First-principles data

Calculations on TiNb$_{7}$N$_{12}$ (Pm) (compare: mixture) with DFT-LDA yield a V$_{0}$ (LDA) of 9.51 Å³ per atom and a formation energy in the local density approximation of -1.376 eV/atom.
With DFT-LDA, we obtain for Ba$_{23}$Sr$_{6}$ZnO$_{30}$ (P1) (compare: mixture) a V$_{0}$ (LDA) of 19.15 Å³ per atom and a formation energy in the local density approximation of -2.817 eV/atom.
With DFT-LDA, we obtain for Al$_{13}$O$_{20}$ (C2/m) (compare: mixture) a V$_{0}$ (LDA) of 9.37 Å³ per atom, a formation energy in the local density approximation of -3.295 eV/atom and a largest atomic magnetic moment in the local density approximation of 0.19 μ_B.
Calculations on copper(II) selenide (CuSe) (P6$_{3}$mc) (compare: structure) with DFT-LDA yield a V$_{0}$ (LDA) of 18.93 Å³ per atom and a formation energy in the local density approximation of -0.089 eV/atom. Experimentally, CuSe (P63/mmc) has a volume of 19.31 Å³/atom (diffraction) and a formation enthalpy of -39.6 kJ/mol (at 298 K, by calorimetry).
Calculations on Pt$_{3}$Sn$_{2}$ (Cmcm) (compare: mixture) with DFT-LDA yield a V$_{0}$ (LDA) of 18.21 Å³ per atom and a formation energy in the local density approximation of -0.475 eV/atom.
Calculations on SrB$_{12}$O$_{19}$ (Pmn2$_{1}$) (compare: mixture) with DFT-LDA yield a V$_{0}$ (LDA) of 7.58 Å³ per atom and a formation energy in the local density approximation of -2.823 eV/atom.
With DFT-LDA, we obtain for Ca$_{3}$MgSe$_{4}$ (Pm-3m) (compare: mixture) a V$_{0}$ (LDA) of 23.29 Å³ per atom and a formation energy in the local density approximation of -1.871 eV/atom.
Calculations on Sc$_{2}$Ni (Fd-3m) (compare: structure) with DFT-LDA yield a V$_{0}$ (LDA) of 16.99 Å³ per atom and a formation energy in the local density approximation of -0.376 eV/atom.
Calculations on Ca$_{6}$PtGa$_{2}$ (P-62m) (compare: mixture) with DFT-LDA yield a V$_{0}$ (LDA) of 26.28 Å³ per atom, a formation energy in the local density approximation of -0.490 eV/atom and a largest atomic magnetic moment in the local density approximation of 0.00 μ_B.
Calculations on RbKBa$_{5}$Nb$_{8}$O$_{26}$ (P4/mmm) (compare: mixture) with DFT-LDA yield a V$_{0}$ (LDA) of 14.87 Å³ per atom and a formation energy in the local density approximation of -3.104 eV/atom.
With DFT-LDA, we obtain for CsNb$_{2}$O$_{4}$ (Pmm2) (compare: mixture) a V$_{0}$ (LDA) of 15.33 Å³ per atom, a formation energy in the local density approximation of -2.717 eV/atom and a largest atomic magnetic moment in the local density approximation of 0.00 μ_B.
Calculations on Ta$_{4}$Ag$_{3}$Al$_{4}$C$_{2}$ (P-3m1) (compare: mixture) with DFT-LDA yield a V$_{0}$ (LDA) of 14.69 Å³ per atom and a formation energy in the local density approximation of -0.392 eV/atom.